DFT results

| Compound | Symmetry | System | lab value | Theory | Result |
|---|---|---|---|---|---|
| AgInSe4Sn | I-4 | bands: hse06, direction: fastest, kelvin: 300, field: 100, length: 50 | - | ensemble Monte Carlo (on r2SCAN's valleys corrected by HSE06) | electron vd,max 1.20 10⁷ cm/s; electric field to reach 90% of the maximum electron drift velocity 19 kV/cm; electric field at peak electron drift velocity 25 kV/cm; relative decrease in electron velocity between the peak-velocity field and twice that field 28 %; electron drift velocity at 100 kV/cm 0.59 10⁷ cm/s; average electron energy at 100 kV/cm 0.516 eV |
| MnFeAl2 | Fm-3m | no spin | - | r2SCAN | formation enthalpy 0.1 eV per atom |
| GaVO4 | P2/c | - | - | r2SCAN+U with the gap of HSE06, with independent particles | optical constant k of the film at 248 nm 1.45; refractive index n of the film at 248 nm 2.20 |
| GeLa2Te(10-17) surface | R-3m | - | - | r2SCAN+rVV10 | surface energy per unit area 0.9 J/m^2 |
| La2NiBi6 | P-4m2 | - | - | r2SCAN | magnetic moment 0.0 μB per atom |
| SbSn2Te8Y3 | C2/m | - | - | r2SCAN+rVV10 | magnetic moment 0.0 μB per atom |
| Cu2GeMn(0 0 1) surface | I4/mmm | - | - | r2SCAN | surface energy per unit area 1.1 J/m^2 |
| NiS6Ta2 | P-3m1 | - | - | r2SCAN+rVV10 | cell volume per atom 19 A^3/atom |
| Li2NiSi | F-43m | - | - | PBEsol | calculated band gap 0.0 eV |
| CaFe2O4-type BaGd2O4(1 0 0) surface | - | - | - | r2SCAN | surface energy per unit area 0.9 J/m^2 |
| Ge3SSe2 | P2_1/m | - | - | r2SCAN+rVV10 | formation enthalpy -0.2 eV per atom |
| TaB | Pnma | - | TaB (Cmcm): bulk modulus = 302 GPa (compression measurement) | r2SCAN | K0 301 GPa |
| roquesite (copper indium sulfide) | - | temperature: 300 | thermal conductivity = 0.037 W/(cm K) (chalcopyrite) | Boltzmann equation in the hybrid HSE06 | average lattice thermal conductivity at 300 K from the Boltzmann transport equation (HSE06) 8.92 W/m·K; lattice contribution to the thermal conductivity at 300 K, minimized over direction (Boltzmann equation, HSE06 hybrid functional) 8.62 W/m·K; HSE06 Boltzmann-transport lattice thermal conductivity anisotropy (highest/lowest direction) at 300 K 1.11; mean fractional phonon linewidth ⟨Γ/ω⟩ at T = 300 K from HSE06 1.9 %; relative coherence contribution to the lattice thermal conductivity at 300 K (BTE, HSE06) 1.56 % |
| N2NaV | I-42d | gap: HSE06, wavelength: 248, period: 100, width: 30, height: 150 | - | Meep, on r2SCAN with the gap of HSE06 | 248 nm extinction ratio as a wire-grid polarizer 19.6 dB; optical transmission through the wire-grid polarizer (WGP) at 248 nm 48 % |
| As2CdHgP2 | C222 | - | - | r2SCAN+rVV10 | theoretical density 6.26 g/cm³; signed distance to the hull of all other phases (positive above) 36 meV per atom; cohesive energy (E_coh) 2.60 eV per atom |
| Ba3Ni2O6 | R-3c | - | - | r2SCAN+U, from the elastic constants | polycrystalline longitudinal sound velocity 5.34 km s⁻¹; shear-wave speed in the polycrystal 2.82 km s⁻¹; Debye characteristic temperature from elastic data 381 K |
| AsInSeSi | R3m | - | - | HSE06 with spin-orbit coupling where it matters, averaged at 300 K, over all directions | average hole effective mass (HSE06) 0.34 m₀ |
| InLiPtZr | F-43m | - | - | r2SCAN+rVV10 | cell volume per atom 17 A^3/atom |
| Be3F6Hg | R3m | - | - | r2SCAN+rVV10 | magnetic moment 0.0 μB per atom |
| B4CHf2Zr | R-3m | - | - | r2SCAN | formation enthalpy -1.0 eV per atom |
| zinc dichloride(1 0 0) surface | Ibam | - | - | r2SCAN+rVV10 | surface energy per unit area 0.1 J/m^2 |
| Al2B2GeO12Zr2 | C2 | temperature: 300 | - | HSE06 | lattice thermal conductivity along the c axis at 300 K (BTE, HSE06) 8.94 W/m·K |
| Hf2GeN4 | Fd-3m | - | - | HSE06 | calculated band gap 0.0 eV |
| Ta5CN4 | Amm2 | - | - | r2SCAN | shear elastic modulus 235 GPa; Young's modulus (Y) 576 GPa |